According to PBE+D3(BJ), Ga4N3P in P-6m2, No. 187 has a calculated lowest direct bandgap of 0.181 eV. At the GGA-PBEsol level, SbGa2AlN4 in Pm shows a volume per atom of 12.4 Å³ per atom. At the PET-OMat-S (machine-learned potential) level, iron orthotantalate (FeTaO4) in F222, No. 22 (uniaxial [100] strain of +0.8%) shows a volume per atom of 12.8 Å³ per atom. At the PET-MAD-S 1.6 (machine-learned potential) level, Li3SI in R3 shows a frequency of the lowest Γ-point optical mode (negative values denote imaginary frequencies) of 58.36 cm-1. At the GFN1-xTB (tight binding) level, Sn4Ge3Si3 in R3m, No. 160 shows a volume per atom of 26.9 Å³ per atom. According to rigid-ion Morse (force field), SrZrO3 in Pnma has an E − E(Imma) of -3.94 meV per atom. At the PET-OMAD-S (machine-learned potential) level, HfSi2C3 in P3m1, No. 156 (remark: doubtful: it includes the strain energy of another functional's geometry) shows a formation energy from the elements of 0.45 eV per atom. At the GGA-PBEsol level, beta-trisilicon tetranitride ((0001)-plane biaxial strain: +1.2%) shows a calculated band gap of 4.31 eV. When unstrained Si3N4 (amorphous) is measured, the band gap is 5.0 eV (298 K). According to PET-OMat-S (machine-learned potential), AgCuAu2Sn2 in Cmcm, No. 63 has a frequency of the lowest Γ-point optical mode (negative values denote imaginary frequencies) of 22.96 cm-1. According to DFT-LDA, Cd4MnS5 in R3m (-3% biaxial strain in the (0001) plane, other dimensions held) has a mean nearest-neighbour distance of 2.401 Å and a min. S–1NN distance of 2.289 Å. At the MACE-MPA-0 (machine-learned potential) level, Hf2TiMoSi2 in P21/m, No. 11 ((010)-plane biaxial strain: -2.4%) shows a volume per atom of 16.5 Å³ per atom. According to PW91, ScYGaN3 in P3m1, No. 156 has a calculated band gap of 0.82 eV. According to GGA-PBE, Pt2Si3 in P63/mmc (-0.75% biaxial strain in the (0001) plane) has a DOS near E_F (about ±0.2 eV) of 0.306 states/eV per atom, a ΔE vs. the undeformed cell of 1.707 meV per atom and an average in-plane stress (tensile positive) of -2.303 GPa. At the EAM (force field) level, hcp elemental iron in P63/mmc, No. 194 (uniaxial [11-20] strain of +3%) shows a frequency of the lowest Γ-point optical mode (negative values denote imaginary frequencies) of 112.0 cm-1. According to GGA-PBE, zinc-blende hafnium(IV) carbide (uniaxially strained by +3% along [001], zero transverse strain) has a ΔE vs. the undeformed cell of 7.336 meV per atom and a uniaxial stress (tension positive) of 5.428 GPa. At the GGA-PBE level, diplatinum silicide (Pt2Si) in I4/mmm, No. 139 (uniaxial [001] strain of +0.5%) shows a volume per atom of 15.8 Å³ per atom. Experiment gives unstrained Pt2Si (I4/mmm) a volume of 15.49 Å³/atom (diffraction). According to PET-OMAD-S (machine-learned potential), BaAlSi in P-6m2 (-1.5% biaxial strain in the (0001) plane) has a volume per atom of 26.3 Å³ per atom. According to revPBE, PtAu in P4/mmm, No. 123 ((110)-plane biaxial strain: +1%) has a volume per atom of 17.2 Å³ per atom. At the RPBE level, alpha-germanium(II) telluride in R3m, No. 160 shows a VRH shear modulus G of 17.78 GPa, a VRH-averaged elastic modulus E of 42.75 GPa, an elastic stiffness constant C11 of 74.54 GPa, an elastic stiffness constant C12 of 16.25 GPa and an elastic stiffness constant C13 of 12.66 GPa. Experimentally, GeTe (R3m) has a shear modulus of 20 GPa (resonant ultrasound spectroscopy at room temperature) and a Young's modulus of 50.9 GPa (resonant ultrasound spectroscopy at room temperature). At the GGA-PBE level, Ba3PbSn4O12 in Pmm2, No. 25 (remark: doubtful) shows a hole effective mass (harmonic mean over directions) of 2.119 m0. At the rev-vdW-DF2 level, Pd2Se3S in P21, No. 4 shows a formation energy from the elements of -0.28 eV per atom. According to r²SCAN, ZnIn2S4 in Ama2 has a conduction-band effective mass of 0.22 m0. At the r²SCAN level, tetragonal germanium(IV) oxide (remark: without LO-TO splitting) shows an ω_max(Γ) of 855 cm-1. Measurements on it find a highest zone-centre phonon of 873 cm⁻¹ (rutile-type, 300 K, micro-Raman spectroscopy). According to HSE06@PBE, InGaAlN3 in Imm2 has a calculated lowest direct bandgap of 2.220 eV.